Computed values

ordered Sn₀.₃Ge₀.₆Si₀.₁ [R3m, rhombohedral], (0001) biaxial strain, ε = -0.5%; GFN1-xTB (tight binding); cell volume per atom: 26 Å³ per atom
ordered Cd₀.₅Zn₀.₅Ga₂O₄ [F4̄3m, cubic], in the unit cell of CdZnIn₄O₈; DFT-PBEsol; average nearest-neighbour interatomic distance: 2.134 Å; average Ga-site bond length (6 nearest neighbors): 2.126 Å
Pb₂GeS₂Se [P3m1, trigonal]; DFT-PBE; density: 6.733 g/cm^3; average nearest-neighbour interatomic distance: 2.840 Å; lattice parameter a: 4.151 Å; c: 10.41 Å; average Ge-site bond length (6 nearest neighbors): 2.850 Å
Hf3ZrO8 [Pmm2]; PBEsol0; calculated bandgap: 6.8 eV
intermetallic Pd₃Ag [I4/mmm, tetragonal]; DFT-PBEsol; density: 11.80 g/cm^3; average nearest-neighbour interatomic distance: 2.754 Å; lattice parameter a: 3.894 Å; c: 7.927 Å; average Ag-site bond length (12 nearest neighbors): 2.770 Å
CoNiTe₂ (cobalt nickel telluride) [P3̄m1, trigonal], +1% axial strain in the [0001] direction; DFT-PBE; lowest zone-center optical phonon frequency (negative if imaginary): 91.44 cm⁻¹
cubic perovskite SrTaO₃ [Pm3̄m, cubic]; DFT-PBEsol (remark: doubtful); DOS near EF (about ±0.2 eV): 0.224 states/eV per atom
HfZr2TiO8 [P2/m], +2% biaxial strain in the (001) plane, other dimensions held; DFT (r2SCAN); strain energy: 15.41 meV/atom; mean in-plane stress (negative in compression): 9.742 GPa
HfSnSe₂Te₂, freestanding sheet; DFT (r2SCAN) (remark: doubtful); work function Φ: 5.6 eV
bixbyite Al₂O₃; DFT-PBEsol; electron effective mass m*: 0.38 m₀
ordered Ge₀.₇₅Si₀.₂₅ [R3m, rhombohedral], (101̄0) biaxial strain, ε = -1%; GFN1-xTB (tight binding); strain energy: 2.065 meV/atom; mean in-plane stress (negative in compression): -1.407 GPa
Sb₂Te₃, freestanding sheet; DFT-PBEsol; valence band maximum below the vacuum level: 4.9 eV
Pb₂CdSn₃Te₆ (lead cadmium tin telluride) [P4/mmm, tetragonal], +0.5% axial strain in the [110] direction; DFT-PBEsol; mean lateral strain ε_lat: -0.022 %
AlN [Fm-3m], +2% uniaxial strain along [111], other dimensions held; B3LYP; calculated Eg (direct): 7.217 eV; vs experimental value: AlN (F-43m): smallest direct gap 5.93 eV (film, spectroscopic ellipsometry)
TiMn₂NbO₈ (titanium manganese niobium oxide) [Cmmm, orthorhombic], in the unit cell of TiV₂NbO₈; HSEsol; calculated bandgap: 0.0 eV
intermetallic Mn₄Ni₃Pd [Im3̄m, cubic]; DFT (r2SCAN); calculated bandgap: 0.0 eV